First-principles data

- rock-salt BaS (Fm3̄m): PET-OMat-S (machine-learned potential) longitudinal speed of sound in a polycrystal 4.200 km/s, transverse speed of sound in a polycrystal 2.404 km/s, elastic Debye temperature 246.3 K
- Fe₅Co₃PtNi intermetallic (Amm2), under biaxial strain of +1% in the (001) plane: GGA-PBEsol lattice constant a 3.587 Å, lattice constant b 3.660 Å, lattice constant c 17.31 Å, density 10.37 g/cm³, mean distance to the nearest neighbour 2.463 Å, shortest distance from Fe to its first shell of neighbours 2.432 Å
- hafnium zirconium titanium sulfide Hf₂ZrTiS₈ (P2/m), +4.5% [010] uniaxial strain: GW (G0W0@PBE) computed band gap 1.2 eV
- cobalt platinum silicide CoPtSi₂ (P2₁), under biaxial strain of +0.75% in the (010) plane: MS2 density of states within about 0.2 eV of the Fermi level 0.384 states/eV per atom
- barium calcium zirconium oxide BaCaZr₂O₆ (P4/mmm): r²SCAN volume 14 Å³ per atom
- aluminum niobium oxide AlNbO₄ (P4̄m2), P = 10 GPa: optB86b-vdW computed band gap 2.3 eV
- elpasolite Cs2LiLaCl6 (Fm-3m): PET-MAD-S 1.6 (machine-learned potential) longitudinal speed of sound in a polycrystal 3.252 km/s, transverse speed of sound in a polycrystal 1.808 km/s, elastic Debye temperature 191.4 K
- potassium scandium silver selenide KSc₂AgSe₄ (P2/m): GGA-PBEsol formation energy -1.3 eV per atom
- ordered GaAs₀.₇₅P₀.₂₅ (P4̄3m): GFN1-xTB (tight binding) bulk modulus 61 GPa
- hafnium titanium molybdenum nitride HfTi₂Mo₃N₆ (P3m1), under biaxial strain of -0.8% in the (0001) plane: r²SCAN density of states within about 0.4 eV of the Fermi level 0.376 states/eV per atom, energy relative to the unstrained cell 2.433 meV/atom, mean in-plane stress, positive in tension -4.579 GPa
- scandium cobalt hydride ScCoH₂ (Pmmm): GGA-PBEsol density 4.892 g/cm³, mean distance to the nearest neighbour 1.720 Å, lattice constant a 2.740 Å, lattice constant b 3.232 Å, lattice constant c 4.059 Å, mean distance from the Co site to its 4 nearest neighbours 1.635 Å
- palladium nickel boride Pd₂NiB₃ (Cmcm), +2% [010] uniaxial strain: r²SCAN density of states within about 0.4 eV of the Fermi level 0.287 states/eV per atom
- Ge₂Si₆VW₃ (Cm): GGA-PBEsol formation energy -0.4 eV per atom
- MnCoNi₂ intermetallic (Pmmm): GGA-PBEsol density of states within about 0.4 eV of the Fermi level 1.279 states/eV per atom, largest spin moment on one atom 2.844 μB
- tin oxide SnO₂ (P3₁21), under biaxial strain of +1% in the (101̄0) plane: GGA-PBE computed band gap 1.9 eV [experiment: unstrained SnO2 (phase not stated): band gap 3.6 eV (bulk, approximate)]
- CsYCdSe3 (Cmcm), +1% biaxial strain in the (010) plane: GGA-PBE volume 33 Å³ per atom [experiment: unstrained CsYCdSe3 (Cmcm): volume 30.91 Å³/atom (153 K, diffraction)]
- SnGe2SiO8 (Immm): GGA-PBE hole mass (harmonic mean over directions) 1.397 m_e
- anatase O₂Ti, [100]–[001] shear strain: +4.5%: GW (G0W0@PBE) computed band gap 3.6 eV [experiment: unstrained O2Ti (anatase, I41/amd): band gap 3.2 eV (bulk value)]
- LaAgTa2O7 (I-4m2), -1% uniaxial strain along [110]: r2SCAN+D3(BJ) computed band gap 1.7 eV
- SnSi7 (P-43m): HSE computed band gap 0.7 eV
- titanium silicide TiSi (Cmmm): rSCAN density of states within about 0.2 eV of the Fermi level 0.523 states/eV per atom
- CGe₂ (P3̄m1): r²SCAN computed band gap 0.0 eV
- ilmenite-type LiNbO3 (R-3): r²SCAN mean electron effective mass 2.49 electron masses
- B₁₂C₂Ge (Cm), +1.2% [001] uniaxial strain: GLLB-SC (remark: doubtful) mean electron effective mass 0.42 electron masses